B2 RuAl (Pm-3m)
functional: PET-OMAD-S (machine-learned potential)
volume: 13.2 Å³ per atom
lab value: volume 13.39 Å³/atom (diffraction)

MoSi3C4 (P3m1)
functional: MACE-MPA-0 (machine-learned potential)
volume: 11.1 Å³ per atom

CoPd (Pmm2), FM spin arrangement
functional: SCAN
remark: doubtful: it includes the strain energy of another functional's geometry
energy of formation: 0.01 eV per atom

ScNbO4 (P21), on the lattice of YNbO4
functional: PBEsol
elastic Debye temperature: 525.7 K

rock-salt rubidium iodide
functional: B3LYP
computed smallest direct gap: 5.269 eV
lab value: band gap 6.1 eV (rocksalt)

ordered Sn0.25Ge0.75O2 (P2)
functional: HSE06@PBE
computed band gap: 3.37 eV

alpha-silver orthovanadate, (001)-plane biaxial strain: -2.25%
functional: PBEsol
remark: without LO-TO splitting
top optical phonon: 793 cm⁻¹
lab value: unstrained Ag3VO4 (C2/c): highest zone-centre phonon 822 cm⁻¹ (powder, 295 K, Raman spectroscopy)

SnPtSe4 (P2/m), +1% biaxial strain in the (100) plane, other dimensions held
functional: LDA
computed band gap: 0.21 eV